When scheelite YbPO4 is calculated with the free ion's multiplets, the μ_eff (free f ion, 300 K) is 4.5 Bohr magnetons.

When rock-salt CaS in Fm-3m is calculated with an optimally tuned hybrid (PBE-based), the calculated lowest direct band gap minus fundamental band gap from the optimally tuned hybrid is 0.97 eV, the tuned percentage of short-range HF exchange is 35.6 % and the Wannier spread Ω of the orbital used for tuning is 2.09 Å².

We ran GGA-PBE on Mg3Sb2 in P-3m1 and found that its net magnetic moment μ is 0.00 μB/atom.

When NaNO3 in C2/c is calculated with r²SCAN, the cell volume per atom is 12.7 A^3/atom. Experiment gives NaNO3 (R-3c) a volume of 12.50 Å³/atom (diffraction).

When La2Al2I in P63/mmc, No. 194 is calculated with r²SCAN, the E_form is -0.94 eV/atom.

When Nb4ReOs3 in Im-3m, No. 229 is calculated with GGA-PBE, the bulk modulus K is 268 GPa.

We ran r2SCAN+U on Ni3(OH)2F4 in Pmn21, No. 31 and found that its largest atom-resolved magnetic moment is 1.72 Bohr magnetons, its spontaneous magnetization is 0.00 T and its ferromagnetic stabilization energy relative to the lowest competing magnetic order is -18 meV per magnetic atom.

We ran HSE06+D3 on LaBiO2Se in Cmcm, No. 63 and found that its net magnetic moment μ is 0.00 μB/atom.

When Cs2AgAsCl6 in P4mm, No. 99 is calculated with r2SCAN+rVV10, the cell volume per atom is 28.2 A^3/atom.

We ran r²SCAN on KNi2As2 in I4/mmm and found that its DOS at the Fermi level is 0.525 per eV per atom.

When FeCo4 in P63/mmc, No. 194 is calculated with r²SCAN, the cell volume per atom is 11.0 A^3/atom.

When NaCuCo2O4 in P-3m1, No. 164 is calculated with r²SCAN, the cell volume per atom is 9.5 A^3/atom.